Calculated properties

HSE06 hybrid DFT gives the (010) monoclinic Cd2ORb2Se2 surface in C2/m (d_slab = 10.6 Å) a computed band gap of 2.4 eV.
rVV10 predicts that a 2D form of monoclinic Hf2S10SnZr2 in C2/m (1L) has a directionally averaged hole effective mass (harmonic mean) of 0.381 m_e.
BEEF-vdW predicts that the (10-10) hexagonal Al3Nb2Pt surface in P63/mmc (d_slab = 4.5 Å) (remark: doubtful: it includes the strain energy of another functional's geometry) has a surface energy of 2.2 J m-2.
r2SCAN meta-GGA gives a Cl(N) center in tetragonal LaNNi in P42/mmc (1 of 8 replaced) a lattice constant a of 3.737 Å, a c-axis lattice parameter of 7.377 Å, an average of the 2 shortest interatomic distances from the doping site of 2.071 Å and a relative change in volume per atom of 4.407 %.
r²SCAN+rVV10 predicts that the (11-20) surface of La2PtAl in R3m (6.8 Å film) has a surface energy of 1.3 J m-2.
HSE06 hybrid DFT gives a (100) surface slab of CaIn2Pd4 (with a thickness of about 8 Å, orientation given in the ordered crystal's own axes) a vacuum work function of 4.2 eV.
r2SCAN meta-GGA predicts that triclinic Mo4S8SrW2 in P-1 (remark: doubtful: the cells may differ in a second way, such as a distortion that only some of them made, so their differences needn't come from the stated change) has a cell volume per atom of 19 A^3/atom.
HSE06 hybrid DFT predicts that a Br(S) center (site 1 of 4) in monoclinic GeInS4Y in P21 (1 of 16 replaced) has a lattice constant a of 6.593 Å, a lattice constant b of 6.772 Å, a c-axis lattice parameter of 8.746 Å, an average distance from the dopant atom to the nearest neighboring atom of 2.878 Å and a relative change in volume per atom of 2.911 %.
DFT-LDA gives a Zn(Al) center (next to 2 As and 2 P) in tetragonal Al4As5Ga3P2 in I-4m2 (1 of 8 replaced) (remark: doubtful: it includes the strain energy of another functional's geometry) a ΔE_sub of 1.2 eV.
HSE06 hybrid DFT predicts that the (11-20) rhombohedral Al4As3GaP2 surface in R3m (d_slab = 5.9 Å) has a surface energy of 0.9 J m-2.
r²SCAN+SOC predicts that a P(Se) center (site 4 of 4) in a sheet of Se8TaZr3 (doped with 4.17% phosphorus) has a N(E) within ~0.4 eV of E_F of 0.298 states/eV per atom.
HSE06 hybrid DFT predicts that an Ag(Hg) center (site 6 of 7) in monoclinic Hg7Se3Te4 in Cm (1 of 21 replaced) has a ΔE_sub of 0.8 eV.
HSE06 hybrid DFT predicts that Mg2Cd2Se3Te in Cm has a lattice constant a of 14.47 Å, a lattice constant b of 4.369 Å and a c-axis lattice parameter of 7.522 Å.
r2SCAN meta-GGA gives orthorhombic CrHfN4VZr in Pmm2 (remark: doubtful: the cell and its end members may not have kept one structure) an enthalpy of mixing ΔH_mix from the Pmmm end members Hf2ZrCrN4 and V2ZrCrN4 of -47.72 meV atom⁻¹.
r2SCAN meta-GGA predicts that the (001) tetragonal GeIrMg surface in P4/nmm (d_slab = 12.3 Å) has a vacuum work function of 3.3 eV.
DFT-LDA predicts that the (100) surface of Ca2Pb in Pnma (14.7 Å film) has an ionization potential of 2.8 eV.
PET-OMat-S (machine-learned potential) predicts that a Ge(Ga) center (site 4 of 6) in trigonal AsGa3P2 in P3m1 (1 of 18 replaced) has a ΔE_sub of 1.2 eV.
r2SCAN meta-GGA gives hexagonal Sc2Se in P63/mmc a N(E) within ~0.4 eV of E_F of 1.274 states/eV per atom.
DFT (PBEsol) predicts that the (001) orthorhombic Bi2Pd5Sr surface in Immm (d_slab = 5.7 Å) has a computed band gap of 0.0 eV.
DFT (PBEsol) predicts that Nb substituting for Ti in TiW7 in P-4m2 (1 in 4) has a ΔE_sub of 0.2 eV.
DFT (PBEsol) predicts that the (001) tetragonal AlAu surface in P4/nmm (d_slab = 10.5 Å) (remark: doubtful) has a N(E) within ~0.2 eV of E_F of 0.292 states/eV per atom.
GAM predicts that orthorhombic Co4Ir2TaTi in Pmm2 has a N(E) within ~0.4 eV of E_F of 1.111 states/eV per atom.
HSE06 hybrid DFT gives a Va(Bi)^0 center (site 2 of 2) in rhombohedral Bi4La8SbTe3 in R-3m (pure-element reservoirs, 32-atom supercell) (remark: doubtful: it includes the strain energy of another functional's geometry) an E_f of 3.6 eV.
PET-OMat-S (machine-learned potential) predicts that a Va(P)^0 center in hexagonal MnMoP2 in P63/mmc (pure-element reservoirs, 32-atom supercell) has an E_f of 2.5 eV.
PET-MAD-S 1.6 (machine-learned potential) gives tetragonal BaGaPtSn2 in I4mm a formation energy from the elements of -0.8 eV per atom.
r2SCAN meta-GGA gives a Ge(Si) center (site 4 of 4) in monoclinic IrPdPt2Si4 in Pm (doped with 12.5% germanium) a N(E) within ~0.4 eV of E_F of 0.228 states/eV per atom.
HISS gives the (100) tetragonal CrV5W2 surface in I4/mmm (d_slab = 6.3 Å) a vacuum work function of 5.0 eV.
HSE06 hybrid DFT gives the (100) tetragonal Se2TeZn3 surface in I-4m2 (d_slab = 4.1 Å) a computed minimum vertical band gap of 2.953 eV.
N12 predicts that an O(B) center in B27-titanium monoboride (1 of 16 replaced) has a N(E) within ~0.4 eV of E_F of 0.555 states/eV per atom.
DFT (PBEsol) predicts that the (100) tetragonal S2Te3Zn5 surface in I-4m2 (d_slab = 6.2 Å) (remark: doubtful: the cells may differ in a second way, such as a distortion that only some of them made, so their differences needn't come from the stated change) has a surface energy of 0.4 J m-2.
r2SCAN meta-GGA predicts that the (110) surface of Zr2TiNi in P4mm (6.5 Å film) has a N(E) within ~0.2 eV of E_F of 1.312 states/eV per atom.
r2SCAN meta-GGA predicts that orthorhombic MgO3Zn2 in C2221 has a computed band gap of 2.0 eV. As measured, MgO3Zn2 (alloy, P63mc) has a band gap of 3.99 eV (film, optical transmission).